DFT results

When Au₃Cu₅ (Cmmm, orthorhombic) (+2.4% biaxial strain in the (001) plane) is calculated with HSE, the V/N is 14.4 Å³ per atom.

We ran PET-MAD-S 1.6 (machine-learned potential) on BaSr₃H₄P₄ (Imm2, orthorhombic) and found that its V/N is 22.9 Å³ per atom.

When Zn₂GeSiP₄ (I-4, tetragonal) is calculated with LDA, the V/N is 18.7 Å³ per atom.

Experimentally, unstrained Mo (Im-3m) has a volume of 15.58 Å³/atom (diffraction). When Mo (molybdenum) (-0.8% biaxial strain in the (110) plane) is calculated with LDA, the V/N is 15.0 Å³ per atom.